Computed values

Co<sub>2</sub>Ga<sub>2</sub>Se<sub>5</sub> [P-3m1], at 3 GPa by rVV10 (remark: doubtful) => N(E) within ~0.2 eV of E<sub>F</sub> 0.270 states/eV per atom
TaCuSi [P63/mmc] by SevenNet-0 (machine-learned potential) => Voigt–Reuss–Hill shear modulus 54.59 GPa, Young's modulus (Voigt–Reuss–Hill average) 150.5 GPa, elastic stiffness constant C<sub>11</sub> 286.1 GPa, elastic stiffness constant C<sub>12</sub> 170.5 GPa, elastic stiffness constant C<sub>13</sub> 183.8 GPa, elastic stiffness constant C<sub>33</sub> 224.5 GPa
NaCu<sub>2</sub>InTiSe<sub>4</sub> [P-42m] by DSH => calculated band gap 2.37 eV
V<sub>2</sub>CoGa [Immm], applied [001]–[010] shear of +1.12% by DFT (PBEsol) => N(E) within ~0.2 eV of E<sub>F</sub> 0.889 states/eV per atom, Fermi velocity averaged over the Fermi surface 2.522 10⁵ m/s, E(ε) − E(0) 0.412 meV per atom, shear stress 0.962 GPa
Sc<sub>2</sub>TiIn [P4/mmm] by r2SCAN meta-GGA => density 4.861 g/cm^3, average distance from each atom to its closest neighbor 3.043 Å, lattice parameter a 3.310 Å, c lattice constant 7.878 Å, avg. NN distance at the Ti site (12 neighbors) 3.121 Å
Ni<sub>3</sub>CoInBi [P-6m2] by DFT (PBEsol) (remark: without LO-TO splitting) => top zone-centre optical mode 243 cm⁻¹
PbCdSnS<sub>3</sub> [Imm2] by r2SCAN meta-GGA => calculated band gap 0.43 eV
TaCo2 [Fd-3m], on the lattice of PuCo2 by PBEsol+SOC => total magnetic moment per atom 0.29 μ_B/atom
anatase titanium(IV) oxide, +2% equibiaxial strain in (001) by Buckingham (force field) => E(ε) − E(0) 11.53 meV per atom, average in-plane stress (tensile positive) 7.917 GPa
CuMn<sub>2</sub>InS<sub>4</sub> [I-42m] by HSE06 hybrid DFT => average volume per atom 21.8 Å³ per atom
HgZnSn<sub>2</sub>Sb<sub>4</sub> [Ama2] by vdW-DF-cx => calculated band gap 0.00 eV
Pd<sub>5</sub>Al [Cmmm] by EAM (force field) (remark: without LO-TO splitting) => top zone-centre optical mode 273 cm⁻¹
MnRu5Sn6 [C2/m] by r2SCAN meta-GGA => density 8.952 g/cm^3, average distance from each atom to its closest neighbor 2.683 Å, lattice parameter a 11.03 Å, b lattice parameter 8.808 Å, c lattice constant 5.429 Å, conventional unit cell angle β 116.5 deg
YTiMoIr<sub>2</sub> [I-4m2] by HSE06 hybrid DFT => calculated band gap 0.00 eV
Nb4Pt5Pd [P4/mmm] by r2SCAN+SOC => formation energy -0.61 eV per atom
PdSe<sub>2</sub> (palladium diselenide) [P2<sub>1</sub>/c] by rVV10 => average volume per atom 22.8 Å³ per atom [experiment: PdSe2 (Pbca): volume = 21.20 Å³/atom (diffraction)]
BaZn<sub>2</sub>Si<sub>2</sub>O<sub>7</sub> [Cmcm] by SCAN0 => calculated band gap 6.24 eV
gamma-SeO2 [Pmc21], -2% biaxial strain in the (001) plane by r2SCAN meta-GGA => calculated E<sub>g</sub> (direct) 4.339 eV
SrCuZnAs2 [I-4m2] by DFT (PBEsol) => formation energy -0.54 eV per atom
CoNi<sub>5</sub>Al [I4mm], cell parameters taken from CoCu<sub>5</sub>Al by DFT (PBEsol) => average distance from each atom to its closest neighbor 2.504 Å, avg. NN distance at the Ni site (12 neighbors) 2.548 Å
C<sub>13</sub>H<sub>10</sub>N<sub>4</sub>O<sub>5</sub> [C2], at 1.5 GPa by r2SCAN+D3(BJ)-ATM => calculated E<sub>g</sub> (direct) 2.003 eV
La<sub>4</sub>Ag<sub>2</sub>MgGa [R-3m] by BEEF-vdW => average volume per atom 29.2 Å³ per atom
ordered W<sub>1.5</sub>Mo<sub>0.5</sub>Si [Fmm2] by BEEF-vdW => N(E) within ~0.2 eV of E<sub>F</sub> 0.646 states/eV per atom
Zr8Co3Cu [C222], -1% biaxial strain in the (010) plane by DFT (PBEsol) => average volume per atom 17.6 Å³ per atom